Computed values

formula, symmetry, system, observed, method, remark, result
ordered Hg0.5Zn0.5S, I-42d, -, -, HSE06, -, computed maximum gap around the Fermi energy 1.643 eV; computed occupied-unoccupied gap 1.643 eV
RbKPdBr4, Pmmm, "point defect V_Pd×, 28-atom cell", -, HSE06, doubtful, computed maximum gap around the Fermi energy 1.775 eV
K3PtH5, P4/mbm, "Fe substituting for Pt, 1 in 4", -, HSE06, -, computed maximum gap around the Fermi energy 3.132 eV; computed occupied-unoccupied gap 3.132 eV; cell spin magnetic moment 2 μB; largest on-site spin moment 2.038 μB
stibnite antimony trisulfide, Pnma, "point defect Co_Sb (5-fold site), 1 in 16", "undoped Sb2S3 (orthorhombic stibnite, Pnma): band gap = 1.7 eV (single crystal, optical absorption)", HSE06, -, computed maximum gap around the Fermi energy 1.566 eV; computed occupied-unoccupied gap 1.566 eV
Fr2LuAgBr6, Fm-3m, -, -, HSE06, -, computed maximum gap around the Fermi energy 4.274 eV; computed occupied-unoccupied gap 4.274 eV
CuSnAsS4, Imma, "point defect V_S× (2-fold site), 28-atom cell", -, M06-2X, -, computed maximum gap around the Fermi energy 2.574 eV; computed occupied-unoccupied gap 2.574 eV
β-germanium nitride, -, "point defect Rh_Ge, 1 in 18", -, PBEsol, doubtful, computed maximum gap around the Fermi energy 0.314 eV
ordered Sn0.25Ge0.75Se0.25Te0.75, Pm, "point defect Pb_Sn, 1 in 4", -, r²SCAN0, -, computed maximum gap around the Fermi energy 1.428 eV; computed occupied-unoccupied gap 1.428 eV
KSrBr3, R-3, "point defect Se_Br, 4.17% Se", -, HSE06, -, computed maximum gap around the Fermi energy 2.858 eV; computed occupied-unoccupied gap 1.925 eV; cell spin magnetic moment 1 μB; largest on-site spin moment 0.774 μB
Ba2ZnSi2O7, C2/c, "point defect Rb_Ba, 25% Rb", -, HSE06, doubtful: the cell isn't fully relaxed, computed maximum gap around the Fermi energy 4.694 eV; computed occupied-unoccupied gap 1.024 eV; cell spin magnetic moment 1 μB; largest on-site spin moment 0.511 μB
FrTl3I4, Cmmm, -, -, HISS, -, computed maximum gap around the Fermi energy 3.397 eV; computed occupied-unoccupied gap 3.397 eV
Cu2ZnSnS4, I-4, "Be substituting for Zn, 1 in 4", -, HSE06, -, computed maximum gap around the Fermi energy 1.468 eV; computed occupied-unoccupied gap 1.468 eV
LiYMo3O8, P3m1, "N substituting for O (next to 1 Li), 1 in 24", -, LDA, -, computed maximum gap around the Fermi energy 1.019 eV; computed occupied-unoccupied gap 0.000 eV
InGa3TeSe3, P3m1, -, -, r²SCAN-L, -, computed maximum gap around the Fermi energy 0.707 eV; computed occupied-unoccupied gap 0.707 eV
strontium orthogermanate, P2_1/c, "point defect Nb_Ge, 1 in 4", -, r2SCAN, -, computed maximum gap around the Fermi energy 3.425 eV; computed occupied-unoccupied gap 0.570 eV
CsAgZrF6, P312, "point defect V_F×, 54-atom cell", -, N12, -, computed maximum gap around the Fermi energy 2.225 eV; computed occupied-unoccupied gap 0.000 eV
alpha-tellurium dioxide, P4_12_12, "point defect Co_Te, 1 in 8", "undoped TeO2 (α, P41212): optical gap = 3.75 eV", HISS, doubtful, computed maximum gap around the Fermi energy 1.708 eV
ordered YIn0.5Al0.5N2, Pm, "point defect V_N× (site 4 of 4), 32-atom cell", -, r2SCAN, -, computed maximum gap around the Fermi energy 0.786 eV; computed occupied-unoccupied gap 0.270 eV
iodine monochloride, Cm, -, -, HISS, -, computed maximum gap around the Fermi energy 3.326 eV; computed occupied-unoccupied gap 3.326 eV
Cs3H2Br, P-3m1, -, -, optB88-vdW, -, computed maximum gap around the Fermi energy 2.849 eV; computed occupied-unoccupied gap 2.849 eV
Rb2CaZn2Se4, C2/m, "point defect V_Ca×, 36-atom cell", -, HSE06, -, computed maximum gap around the Fermi energy 2.120 eV; computed occupied-unoccupied gap 0.185 eV; cell spin magnetic moment 2 μB; largest on-site spin moment 0.287 μB
Na2AgTlF6, R3, -, -, DSH, -, computed maximum gap around the Fermi energy 6.204 eV; computed occupied-unoccupied gap 6.204 eV
iron dititanate, Cmcm, "point defect N_O (next to 1 Fe and 3 Ti), 1 in 30", -, HSE06, doubtful, computed maximum gap around the Fermi energy 0.965 eV
platinum disulfide, -, "point defect Fe_Pt in a sheet, 8.33% Fe", -, HSEsol, "doubtful: the cells may be in different spin or electronic states, so their differences needn't come from the stated change", computed maximum gap around the Fermi energy 1.885 eV; computed occupied-unoccupied gap 1.885 eV
BaIn2Te4, Cccm, "Cl substituting for Te (site 1 of 2), 1 in 16", -, HSE06, -, computed maximum gap around the Fermi energy 1.576 eV; computed occupied-unoccupied gap 0.000 eV
zinc-blende BeS, F-43m, -, band gap = 5.5 eV, HSE06, -, computed maximum gap around the Fermi energy 4.063 eV; computed occupied-unoccupied gap 4.063 eV
ordered ZnS0.375Se0.375Te0.25, P3m1, "point defect Sb_Te (site 1 of 2), 1 in 6", -, HSE06, -, computed maximum gap around the Fermi energy 0.626 eV; computed occupied-unoccupied gap 0.000 eV
magnesium orthosilicate, I-42d, "point defect V_O×, 56-atom cell", "undoped Mg2SiO4 (forsterite, Pnma): optical gap = 7.5 eV (single crystal, onset of absorption, possibly excitonic, band gap may be higher, optical transmission)", DD-RSH-CAM, -, computed maximum gap around the Fermi energy 6.196 eV; computed occupied-unoccupied gap 6.196 eV
yavapaiite-type BaZrP2O8, -, -, -, BLYP, -, computed maximum gap around the Fermi energy 4.457 eV; computed occupied-unoccupied gap 4.457 eV
Sr3Hf2O7, Ccce, -, -, DD-r²SCANH, -, computed maximum gap around the Fermi energy 6.885 eV; computed occupied-unoccupied gap 6.885 eV
ordered Cd0.5Hg0.5S0.25Se0.75, P3m1, "point defect As_S, 1 in 4", -, HSE06, -, computed maximum gap around the Fermi energy 0.493 eV; computed occupied-unoccupied gap 0.000 eV
MgCd5ZnTe7, R3m, "point defect V_Te× (site 7 of 7), 42-atom cell", -, LDA, -, computed maximum gap around the Fermi energy 0.667 eV; computed occupied-unoccupied gap 0.667 eV